Simulation summary

## monoclinic ordered TiTa0.5Nb0.5Cu4 [C2/m, no. 12], under biaxial strain of +1% in the (010) plane
r2SCAN results
remark: without LO-TO splitting
highest Γ-point phonon frequency: 308 cm^-1

## ZnO, under biaxial strain of +0.8% in the (11-20) plane
PBEsol results
remark: without LO-TO splitting
highest Γ-point phonon frequency: 532 cm^-1
expt.: unstrained ZnO (P63mc): highest zone-centre phonon 551.7 cm⁻¹ (single crystal, 10 K, inelastic neutron scattering)

## cubic MgV3N [Pm-3m, no. 221]
r2SCAN results
E_form: -0.38 eV atom⁻¹

## monoclinic Mg4BiSbN6 [Cm, no. 8]
HLE17 results
hole eff. mass (directional harmonic avg.): 0.635 m_0

## monoclinic Ni4InSb [C2/m, no. 12]
PBEsol+DMFT results
largest paramagnetic-state d-shell local moment at long times: 0.091 μ_B
largest equal-time local magnetic moment of any d shell: 0.957 μ_B
ratio of the quasiparticle effective mass to the band mass: 1.423

## cubic Na2PdH6 [Fm-3m, no. 225]
r2SCAN results
a: 7.268 Å
calculated density: 2.741 g/cc
average nearest-neighbor distance: 1.835 Å

## trigonal Al2WO6 [P-31m, no. 162], under biaxial strain of -3.6% in the (0001) plane
r2SCAN+D3(BJ)-ATM results
remark: without LO-TO splitting
highest Γ-point phonon frequency: 931 cm^-1

## tetragonal ordered K0.5Rb0.5LiTe [P4mm, no. 99]
PBEsol results
maximum zone-centre vibrational frequency of the computational cell: 326.6 cm^-1